Computed values

| compound | symmetry | system | measured | theory | remark | result |
|---|---|---|---|---|---|---|
| tetragonal TaW<sub>2</sub> | I4/mmm | at the lattice parameters of TaNi<sub>2</sub> | - | DFT-PBEsol | - | density of states within about 0.2 eV of the Fermi level 0.477 states/eV per atom; mean Fermi velocity 8.262 10⁵ m/s |
| cubic K<sub>2</sub>TaSbO<sub>6</sub> | Fm-3m | - | - | DFT-PBE | doubtful | hole mass (harmonic mean over directions) 1.385 m_e |
| rhombohedral MgIrAs<sub>2</sub> | R3m | under 4.5 GPa pressure | - | DFT-PBE | - | density of states within about 0.2 eV of the Fermi level 0.509 states/eV per atom; mean Fermi velocity 5.055 10⁵ m/s |
| cubic perovskite BaMoO<sub>3</sub> | Pm-3m | under 15 GPa pressure | - | PET-MAD-S 1.6 (machine-learned potential) | without LO-TO splitting | highest zone-center phonon frequency 642 cm⁻¹ |
| rhombohedral PbTi<sub>2</sub>SnO<sub>6</sub> | R32 | - | - | SevenNet-0 (machine-learned potential) | - | lowest optical phonon at the zone centre (negative if imaginary) -189.9 cm⁻¹ |
| tetragonal Mn<sub>3</sub>NiN | P4/mmm | +1% strain along the [110] axis, no transverse cell relaxation | - | DFT-PBE | - | density of states within about 0.2 eV of the Fermi level 0.864 states/eV per atom; spin polarisation near the Fermi level 55.56 %; largest spin moment on one atom 3.421 μB |
| monoclinic Co<sub>3</sub>Ni<sub>5</sub>Si<sub>3</sub>Ge | Pm | - | - | DFT-PBE | - | density of states within about 0.4 eV of the Fermi level 0.628 states/eV per atom |
| orthorhombic ZrTiSi<sub>4</sub> | F222 | under biaxial strain of -0.8% in the (010) plane | - | DFT-PBEsol | - | density of states within about 0.2 eV of the Fermi level 0.347 states/eV per atom; energy relative to the unstrained cell 2.860 meV/atom; mean in-plane stress, positive in tension -3.499 GPa |
| tetragonal ScInN<sub>2</sub> | P4/mmm | - | - | DFT-PBEsol | - | mean electron effective mass 0.11 electron masses |
| Co3InSnS2 | R-3m | - | - | DFT-PBE | - | volume 15.8 Å³ per atom |
| face-centered cubic Pt | - | - | volume = 15.09 Å³/atom (diffraction) | PW91 | - | volume 15.8 Å³ per atom |
| Cd6S5Se | P3m1 | +1.6% biaxial strain in the (10-10) plane | - | HSE06@PBE | - | calculated band gap 1.53 eV |